Sr3ZrTi2O9 (strontium zirconium titanium oxide) (P-3m1, no. 164) was studied in SevenNet-l3i5 (machine-learned potential), where its GH equals 90.08 GPa, its aggregate Young's modulus Y (VRH) equals 227.2 GPa, its single-crystal elastic constant C11 equals 277.7 GPa, its single-crystal elastic constant C12 equals 100.2 GPa, its single-crystal elastic constant C13 equals 103.6 GPa and its single-crystal elastic constant C33 equals 255.9 GPa.

SnZn4S3Se2 (Imm2, no. 44) was studied in r²SCAN, where its atomic volume equals 23 Å^3/atom.

TlNbOBr4 (C2, no. 5) was studied in SCAN, where its computed lowest direct band-gap energy E_dir equals 1.650 eV.

Within r²SCAN, the Rh-Ir compound Rh3Ir (P63/mmc, no. 194) (on the lattice of Rh3Co) is found to have an electronic DOS in a window of about ±0.2 eV centered on the Fermi energy of 1.302 states/eV per atom.

Within CHGNet 0.3.0 (machine-learned potential), N-Nb2O5 (C2/m, no. 12) (-2% biaxial strain in the (001) plane) is found to have an atomic volume of 14 Å^3/atom. Measurements on unstrained Nb2O5 (C2/c) find a volume of 11.91 Å³/atom (diffraction).

Ga3Al5As8 (P1) was studied in r²SCAN, where its atomic volume equals 23 Å^3/atom.

Within OFR2, Ca3Sn2O7 (calcium tin oxide) (I4/mmm, no. 139) is found to have an E_form of -2.3 eV atom⁻¹.

the Pd-In compound PdIn5 (P4/mmm, no. 123) (+0.75% uniaxial strain along [110]) was studied in r²SCAN, where its electronic DOS in a window of about ±0.2 eV centered on the Fermi energy equals 0.362 states/eV per atom, its energy relative to the unstrained structure equals 0.232 meV/atom and its axial stress under uniaxial loading (tensile positive) equals 0.346 GPa.

Within MACE-MPA-0 (machine-learned potential), the Rh-Pd-Zn compound Rh5Pd2Zn (I4/mmm, no. 139) is found to have a GH of 85.27 GPa, an aggregate Young's modulus Y (VRH) of 223.9 GPa, a single-crystal elastic constant C11 of 268.1 GPa, a single-crystal elastic constant C12 of 163.4 GPa, a single-crystal elastic constant C13 of 164.0 GPa and a single-crystal elastic constant C33 of 275.9 GPa.

Within MS0, AgCdAlTe3 (silver cadmium aluminum telluride) (Cm, no. 8) (-0.8% biaxial strain in the (001) plane) is found to have an electron band mass of 0.11 m_0.

Within rVV10, CrIrTe (chromium iridium telluride) (Cmcm, no. 63) (at 4 GPa) is found to have a reflectance at 589 nm of 59.13 %, an index of refraction n for 589 nm light of 4.866, an optical extinction coefficient at a wavelength of 589 nm of 3.636, an index of refraction n for 193 nm light of 1.452 and an optical extinction coefficient at a wavelength of 193 nm of 2.012.

Within TM, RuPt2Ni2Si5 (ruthenium platinum nickel silicide) (P4mm, no. 99) is found to have an electronic DOS in a window of about ±0.2 eV centered on the Fermi energy of 0.366 states/eV per atom.

Within r²SCAN, the Ag-Li compound Ag5Li3 (P4/mmm, no. 123) (+0.5% biaxial strain in the (110) plane) is found to have a strain perpendicular to the (110) plane of -0.358 %.

Within HSE06, Ba4YBiO8 (Cmmm) is found to have a ρ of 6.568 g/cm³, a mean nearest-neighbor separation of 2.251 Å, a unit cell dimension a of 6.042 Å, a lattice constant b of 13.46 Å, a c of 6.064 Å and an average Bi-site bond length (6 nearest neighbors) of 2.087 Å.

Ag8Al (I4/mmm) was studied in PBEsol, where its softest optical mode frequency at q = 0 (negative if unstable) equals 85.23 1/cm.

Within PBEsol+DMFT, the Fe-Pt-Ni compound Fe4PtNi (Cmmm, no. 65) is found to have a highest long-lived on-site d-electron moment in the paramagnetic (PM) phase of 1.917 Bohr magnetons, a largest instantaneous d-shell magnetic moment of 2.454 Bohr magnetons and a quasiparticle mass renormalisation of 4.157.

PbZn3Te4 (lead zinc telluride) (R3m, no. 160) was studied in PET-OMAD-S (machine-learned potential) (remark: without LO-TO splitting), where its highest Γ-point phonon frequency equals 186 1/cm.

Within rMS-RPBEl, Ta4RuAu (P4/mmm) is found to have an E_form of -0.1 eV atom⁻¹.

Within r2SCAN+rVV10, W2Mo2Se3Te5 (Cm) (at 2 GPa) is found to have an atomic volume of 23 Å^3/atom.

Mn2V3GaS8 (R-3m) was studied in r²SCAN (remark: not the ground state), where its single-crystal elastic constant C44 equals 27.36 GPa, its highest spin magnetic moment among all atomic sites equals 4.282 Bohr magnetons, its νH equals 0.357, its longitudinal sound velocity vl (polycrystalline) equals 5.754 km/s, its aggregate shear-wave velocity VS equals 2.713 km/s and its Debye temperature from elastic constants equals 341.0 K.

Within r²SCAN, the Y-Pd-In compound Y2Pd6In (P-3m1, no. 164) is found to have a computed band gap Eg of 0.0 eV.

Within DSH, InAlSb2 (indium aluminum antimonide) (P3m1, no. 156) is found to have a computed band gap Eg of 1.0 eV.

Within TASK, TaIrGe (P-43m) is found to have a computed band gap Eg of 0.0 eV. Experiment gives TaIrGe (cubic half-Heusler (LiAlSi-type), F-43m) a band gap of 1.64 eV (ceramic, 300 K, UV-vis diffuse reflectance).

Within PBEsol, LuF3 (Pm-3m) is found to have a unit cell dimension a of 4.266 Å, a ρ of 4.961 g/cm³, a mean nearest-neighbor separation of 2.133 Å, a minimum first-shell coordination distance d_min of F of 2.133 Å and a largest F–ligand distance in the first coordination shell of 2.133 Å. When LuF3 (Pnma) is measured, the density is 8.3 g/cm³.

Within r²SCAN, Y6CoBiSb (yttrium cobalt bismuth antimonide) (P-6, no. 174) (remark: doubtful: the average over energy may be far from the value at the Fermi level itself, and can even change the other way) is found to have an electronic DOS in a window of about ±0.2 eV centered on the Fermi energy of 1.212 states/eV per atom.

Within PBEsol, Sr2SnO4 (strontium tin oxide) (P21/c, no. 14) (+0.8% uniaxial strain along [010]) is found to have an atomic volume of 16 Å^3/atom.

Within HSE06+D3, C15H10O2 (P-1, no. 2) is found to have a computed lowest direct band-gap energy E_dir of 2.568 eV and a harmonic average of the effective mass of holes over crystal directions of 2.379 m_0.

Within LDA, HfTi4MoSi4 (P4/m) is found to have an electronic DOS in a window of about ±0.2 eV centered on the Fermi energy of 0.482 states/eV per atom.

BiSeI (P21/m, no. 11) was studied in HSE06+D3, where its average I-site bond length (3 nearest neighbors) equals 3.266 Å.

MgGa2SnN4 (magnesium gallium tin nitride) (Pmm2, no. 25) was studied in HSE06, where its computed lowest direct band-gap energy E_dir equals 1.890 eV.

Mg3Y3RhCuZn (P-62c, no. 190) (+2.25% shear strain between [1-100] and [11-20]) was studied in r²SCAN, where its mean nearest-neighbor separation equals 2.822 Å, its minimum first-shell coordination distance d_min of Y equals 2.965 Å and its largest Y–ligand distance in the first coordination shell equals 3.405 Å.

Within PBEsol, Zn5STe4 (R-3m, no. 166) is found to have a reflectance at 589 nm of 39.01 %, an index of refraction n for 589 nm light of 4.069, an optical extinction coefficient at a wavelength of 589 nm of 0.995, an index of refraction n for 193 nm light of 1.241 and an optical extinction coefficient at a wavelength of 193 nm of 2.166.